[PBE0] perovskite potassium tantalate, +2% biaxial (001) strain at constant perpendicular cell length: calculated band gap = 4.02 eV; vs observed: KTaO3 (Pm-3m): band gap 3.5 eV (n-type)
[vdW-DF-C09] LiIrGa2 (Fm-3m), -3% biaxial strain in the (001) plane: calculated band gap = 0.00 eV; vs observed: unstrained LiIrGa2 (Fm-3m): band gap 0 eV (a metal, no gap)
[DFT (LDA)] lanthanum chromite (LaCrO3) (#194): calculated band gap = 0.00 eV; vs observed: LaCrO3 (orthorhombic, Pnma): optical gap 3.4 eV (optical measurement)
[DFT-HSE06] Cu2InAlO4 (#12), biaxial ε∥ = -0.5%, (001) plane: calculated band gap = 2.35 eV
[DFT-PBE] Re2S3Se (#6), fixed W2S3Se cell: calculated band gap = 0.00 eV
[HSE06@PBE] germanium monosulfide (GeS), nanosheet, in-plane εxx = εyy = +0.75%: calculated band gap = 2.54 eV
[DFT-PBEsol] VTaO4 (#36), 10 GPa (remark: doubtful: the gap is so narrow that the bands may be crossed or inverted): calculated band gap = 0.02 eV
[DFT-PBE] CrTiCN (#8), +2.4% axial strain in the [010] direction: calculated band gap = 0.00 eV
[DFT-HSE06] wurtzite indium nitride: calculated band gap = 0.57 eV; vs observed: band gap 0.67 eV (direct)
[GW (G0W0 from PBE)] rutile titanium dioxide (#136), 3 GPa: calculated band gap = 3.11 eV; vs observed: TiO2 (rutile, P42/mnm) at ambient pressure: band gap 3.0 eV
[GW (G0W0 from LDA)] ZrHfO4 (#115): calculated band gap = 6.10 eV
[HSEsol] IGZO (InGaZnO4) (#160): calculated band gap = 2.68 eV; vs observed: InGaZnO4 (R-3m): band gap 3.5 eV (single crystal)